First-principles data

Within PBEsol, the AlBNSb (11-20) surface (space group R3m, no. 160) (8.5 Å film) is found to have a density of states within about 0.2 eV of the Fermi energy of 0.130 states/eV per atom.
A sheet of CdAgSb3 (space group I4mm, no. 107) (2 layers) was studied in PBE, where its theoretical bandgap equals 0.00 eV.
the ordered MgSe0.4Te0.6 (100) surface (space group C2/m, no. 12) (13.7 Å film) was studied in PBEsol, where its electron affinity (EA) equals 4.14 eV.
Within r2SCAN+D4, Sb2SeTe2 (space group R3m, no. 160) (remark: doubtful: it includes the strain energy of another functional's geometry) is found to have a ΔEf of -0.16 eV per atom.
Within PBEsol, the TiSiC2 (11-20) surface (space group P63mc, no. 186) (4.8 Å film) is found to have an avg. NN distance rNN of 1.876 Å, a distance between the top and bottom atomic planes of the slab of 3.395 Å and a shortest nearest-neighbor distance of 1.801 Å.
the InLiO2 (100) surface (space group I41/amd, no. 141) (8.7 Å film) was studied in HSE06@PBE, where its theoretical bandgap equals 3.28 eV. Experiment gives InLiO2 (I41/amd) an optical gap of 4.0 eV (from a Tauc plot, at an unstated temperature, by diffuse reflectance, on a powder).
VMgAsO6 (space group Cm, no. 8) was studied in PBEsol, where its theoretical bandgap equals 2.19 eV.
the CuScS2 (11-20) surface (space group P3m1, no. 156) (5.6 Å film) was studied in PBE, where its avg. NN distance rNN equals 2.315 Å, its distance between the top and bottom atomic planes of the slab equals 3.981 Å and its shortest nearest-neighbor distance equals 2.215 Å.
Within PET-OMAD-S (machine-learned potential), the GaBSb2 (11-20) surface (space group R3m, no. 160) (6.1 Å film) is found to have a γ_surf of 0.46 J/m².
the ordered ZnS0.6Se0.4 (11-20) surface (space group R3m, no. 160) (3.9 Å film) was studied in PBE, where its IP equals 5.87 eV.
Within r2SCAN+rVV10, Bi3SbS2Te3Se (space group Cm, no. 8) is found to have a volume of 30.6 Å3/atom.
Within WC, TiHf2CN2 (space group Imm2, no. 44) is found to have a density of states within about 0.2 eV of the Fermi energy of 0.319 states/eV per atom.